DFT results

orthorhombic U / BEEF-vdW / volume: 20.2 Å³/atom [experiment: volume = 20.58 Å³/atom (diffraction)]
K2AlGaSe4 (space group C2), C2 order with 33% unlike pairs / GGA-PBEsol / volume: 29.3 Å³/atom
MnSn6 (space group Cmcm) / GGA-PBEsol / magnetic moment: 0.44 μB/atom
tetragonal TiFeNi$_{2}$ (space group I4/mmm, no. 139) / PET-OMat-S (machine-learned potential) / formation energy: -0.30 eV/atom
tetragonal U$_{2}$Nb (space group I4/mmm, no. 139) / GGA-PBEsol / volume: 19.1 Å³/atom
cubic WZn$_{12}$ (space group Im$\bar{3}$, no. 204) / GGA-PBEsol / computed band gap: 0.00 eV
MoPt3S8 (space group C2/m), on the lattice of MoPt3Se8 / DFT-LDA (remark: doubtful: the average over energy may be far from the value at the Fermi level itself, and can even change the other way) / density of states within about 0.4 eV of the Fermi level: 0.369 states/eV per atom
trigonal AgNi$_{3}$Cu$_{2}$ (space group P$\bar{3}$m1, no. 164) / HSEsol (remark: doubtful: the cell isn't fully relaxed) / magnetic moment: 0.46 μB/atom
monoclinic Hf$_{2}$ZrTiO$_{8}$ (space group C2/m, no. 12), under biaxial strain of +1.5% in the (001) plane, other dimensions fixed / HSE / mean distance to the nearest neighbour: 2.029 Å / shortest distance from Ti to its first shell of neighbours: 1.987 Å / longest distance from Ti to its first shell of neighbours: 2.029 Å
monoclinic Au$_{2}$GaSe$_{3}$ (space group Cc, no. 9) / r²SCAN / formation energy: -0.22 eV/atom
orthorhombic MoTlO$_{4}$ (space group Cmmm, no. 65) / GGA-PBEsol / longitudinal speed of sound in a polycrystal: 5.094 km/s / transverse speed of sound in a polycrystal: 2.548 km/s / elastic Debye temperature: 362.4 K
YAB (YAl$_{3}$B$_{4}$O$_{12}$), pressurized to 16 GPa / GLLB-SC / electron effective mass: 1.88 m_e
hexagonal KSnAs (space group P6$_{3}$mc, no. 186), +2% biaxial strain parallel to (10$\bar{1}$0) / DFT-LDA / hole mass (harmonic mean over directions): 0.284 m_e / energy relative to the unstrained cell: 4.364 meV/atom / mean in-plane stress, positive in tension: 1.152 GPa
hexagonal Ge$_{3}$SiC$_{4}$ (space group P$\bar{6}$m2, no. 187), uniaxial strain ∥ [11$\bar{2}$0]: +1% / HSE / computed band gap: 2.25 eV
tetragonal Hf$_{2}$MoIn (space group P4/mmm, no. 123) / RPA@r²SCAN / formation energy: -0.22 eV/atom
Ti5S4Se6 (space group C2/m), C2/m order with 23% unlike pairs / TM (remark: doubtful: it includes the strain energy of another functional's geometry) / formation energy: -1.27 eV/atom
monoclinic MgSc$_{2}$Se$_{2}$Te$_{2}$ (space group C2, no. 5), constrained to the MgAl$_{2}$Se$_{2}$Te$_{2}$ lattice / HSE / computed band gap: 2.00 eV
monoclinic Co$_{2}$BiAsS$_{2}$ (space group P2$_{1}$, no. 4), constrained to the Ir$_{2}$BiAsS$_{2}$ lattice / DD-RSH-CAM / computed smallest direct gap: 1.590 eV
trigonal Mg$_{2}$SiO$_{4}$ (space group P$\bar{3}$m1, no. 164), under biaxial strain of -2.4% in the (0001) plane, other dimensions fixed / r²SCAN / computed smallest direct gap: 5.947 eV [experiment: unstrained Mg2SiO4 (forsterite, Pnma): optical gap = 7.5 eV (single crystal, onset of absorption, possibly excitonic, band gap may be higher, optical transmission)]
cubic Ni$_{3}$Sb (space group Pm$\bar{3}$m, no. 221) / GGA-PBEsol / elastic constant C44: 77.97 GPa / Poisson's ratio (Hill average): 0.333 / longitudinal speed of sound in a polycrystal: 5.383 km/s / transverse speed of sound in a polycrystal: 2.696 km/s / elastic Debye temperature: 388.2 K
monoclinic C$_{18}$H$_{10}$Cl$_{2}$Sb$_{2}$O$_{4}$ (space group P2$_{1}$/c, no. 14) / HSE06+D3(BJ) / volume: 11.7 Å³/atom
NaBiW2O8 (space group C2/m) / GGA-PBEsol / electron effective mass: 1.29 m_e
orthorhombic Sr$_{2}$Nb$_{2}$O$_{7}$ (space group Cmc2$_{1}$, no. 36), uniaxial strain ∥ [100]: -1% / HSE / computed smallest direct gap: 4.463 eV [experiment: unstrained Sr2Nb2O7 (layered perovskite, Cmc21): band gap = 3.9 eV]
Cd5Zn2STe6 (space group Cm) / Stillinger-Weber (force field) / volume: 30.9 Å³/atom